Compound & Space group & Case & Method & Remark & Result & observed \\
\hline
Pb4Bi2PN & Amm2 & - & LDA+SOC & - & electronic DOS in a window of about ±0.2 eV centered on the Fermi energy 0.502 states/eV per atom & - \\
ordered Zr0.4Ti0.6N & C2/m, No. 12 & - & PBEsol & - & cell volume per atom 10.4 Å³/atom & - \\
ordered ZnSn0.5Ge0.5O3 & R3, No. 146 & +2% biaxial strain in the (0001) plane & PET-OMAD-S (machine-learned potential) & - & cell volume per atom 10.9 Å³/atom & - \\
CoAl2 & P-3m1, No. 164 & - & LDA & - & cell volume per atom 12.8 Å³/atom & - \\
inverse perovskite Ti3InN & - & +1.5% uniaxial strain along [110] & PBEsol & without LO-TO splitting & highest Γ-point phonon frequency 617 1/cm & - \\
GaS & - & free-standing 2D crystal, on the lattice of GaSe & rSCAN & - & E_vac − E_VBM 6.27 eV & - \\
EuAu5 & P6/mmm, No. 191 & - & MACE-MPA-0 (machine-learned potential) & - & cell volume per atom 21.8 Å³/atom & volume = 20.53 Å³/atom (diffraction) \\
MoCoGe & P-62m, No. 189 & - & PBEsol & - & electronic DOS in a window of about ±0.2 eV centered on the Fermi energy 1.073 states/eV per atom; spin polarization near E_F -17.46 %; largest local magnetic moment (spin contribution) 0.714 Bohr magnetons & - \\
MnFeNi2 & C2/m, No. 12 & - & MEAM (force field) & not the ground state & G_VRH 65.17 GPa; VRH-averaged elastic modulus E 173.8 GPa; ν (Hill average) 0.334; longitudinal sound speed in the polycrystalline material 5.646 km s⁻¹; S-wave velocity of the polycrystalline material 2.820 km s⁻¹; Debye characteristic temperature from elastic data 416.6 K & - \\
face-centered cubic Rh & - & at 6 GPa & LDA & - & electronic DOS in a window of about ±0.2 eV centered on the Fermi energy 1.184 states/eV per atom; ⟨v_F⟩ 6.570 10⁵ m/s & - \\
AuCuSnSb & P3m1, No. 156 & on the lattice of AuCuSnBi & PBE & - & mean distance to the closest neighbouring atom 2.765 Å; mean distance between the antimony site and the 6 closest atoms 2.899 Å & - \\
TaSi3C4 & Cm, No. 8 & +1% biaxial strain in the (100) plane & PBE & - & lattice parameter a 9.694 Å; lattice constant b 2.616 Å; lattice parameter c 7.238 Å; ρ 5.940 g/cm^3; mean distance to the closest neighbouring atom 1.796 Å; shortest Ta–neighbor distance in the first coordination shell 2.168 Å & - \\
VNbCN & P3m1, No. 156 & - & RPBE & - & electronic DOS in a window of about ±0.2 eV centered on the Fermi energy 0.651 states/eV per atom; ⟨v_F⟩ 2.786 10⁵ m/s & - \\
Sn4Si4C5Ge3 & P3m1, No. 156 & - & rev-vdW-DF2 & - & cell volume per atom 17.3 Å³/atom & - \\
Ba2ZrMoO6 & Fm-3m, No. 225 & -3.6% uniaxial strain along [111] & PBEsol & - & cell volume per atom 13.6 Å³/atom & - \\
ZrN & P63/mmc & started as P63/mmc & SCAN & doubtful & ⟨v_F⟩ 4.752 10⁵ m/s & - \\
Ag3Co3Sn2 & R3m & no spin & LDA & doubtful: it includes the strain energy of another functional's geometry & ΔE vs. the FM-initialized calculation -12.32 meV per Co atom & - \\
SnSi6C3 & Cm & at 3 GPa & PET-MAD-S 1.6 (machine-learned potential) & - & cell volume per atom 13.5 Å³/atom & - \\
vacancy-ordered double perovskite Rb2SnBr6 & Fm-3m, No. 225 & on the lattice of K2SnBr6 & PBEsol & - & G_VRH 7.57 GPa; VRH-averaged elastic modulus E 19.55 GPa; c11 22.22 GPa; c12 12.36 GPa; c44 10.09 GPa & unstrained Rb2SnBr6 (Fm-3m): C11 = 19 GPa (Brillouin scattering / ultrasonics), C12 = 10.4 GPa (Brillouin scattering / ultrasonics), C44 = 8.4 GPa (Brillouin scattering / ultrasonics) \\
Ba2TiSnO6 & Pmm2 & - & PET-OMAD-S (machine-learned potential) & - & cell volume per atom 13.4 Å³/atom & - \\
ordered LiGaSe1.5S0.5 & Cm, No. 8 & +2% biaxial strain in the (001) plane & PBEsol & - & E_strain 2.595 meV per atom; average of the two in-plane principal stresses (tension taken as positive) 0.967 GPa & - \\
ZrMoCS & P3m1, No. 156 & P3m1 order with 50% unlike pairs & PBEsol & - & ρ 6.950 g/cm^3; mean distance to the closest neighbouring atom 2.304 Å; lattice parameter a 3.330 Å; lattice parameter c 23.01 Å & - \\
Sc6NiTe2 & P-62m, No. 189 & -0.8% uniaxial strain along [11-20] & PBEsol & - & ⟨ε_⊥⟩ 0.332 % & - \\
MnCoNi2 & Pmmm, No. 47 & - & PBE & - & lattice parameter a 2.556 Å; lattice constant b 3.549 Å; lattice parameter c 5.053 Å; ρ 8.378 g/cm^3; mean distance to the closest neighbouring atom 2.481 Å; shortest Co–neighbor distance in the first coordination shell 2.506 Å & - \\
SnNb2Se6 & - & free-standing 2D crystal, on the lattice of SnNb2S6 & PBEsol & doubtful & electronic DOS in a window of about ±0.2 eV centered on the Fermi energy 0.436 states/eV per atom & - \\
AgAlMo2O8 & P-3m1, No. 164 & at 1.5 GPa & PBEsol & - & cell volume per atom 13.6 Å³/atom & - \\
GdFe2Si2 & I4/mmm, No. 139 & - & PBEsol & - & electronic DOS in a window of about ±0.2 eV centered on the Fermi energy 0.925 states/eV per atom; spin polarization near E_F 1.88 %; largest local magnetic moment (spin contribution) 6.810 Bohr magnetons & - \\
NiSi2 & Fm-3m, No. 225 & - & PBEsol & - & electronic DOS in a window of about ±0.2 eV centered on the Fermi energy 0.294 states/eV per atom; ⟨v_F⟩ 6.676 10⁵ m/s & - \\
Cu2Cd5 & P63/mmc & +1.5% uniaxial strain along [0001] & r²SCAN & - & calculated band gap E_g 0.00 eV & - \\
La2LuAlO6 & C2/m, No. 12 & -2.4% uniaxial strain along [010] & PET-OMat-S (machine-learned potential) & - & cell volume per atom 12.8 Å³/atom & - \\
SiGe & P63/mmc & - & MS2 & - & formation energy per atom 0.46 eV/atom & - \\
Nb4VC5 & R-3m, No. 166 & at 2 GPa & PET-MAD-S 1.6 (machine-learned potential) & - & cell volume per atom 10.8 Å³/atom & - \\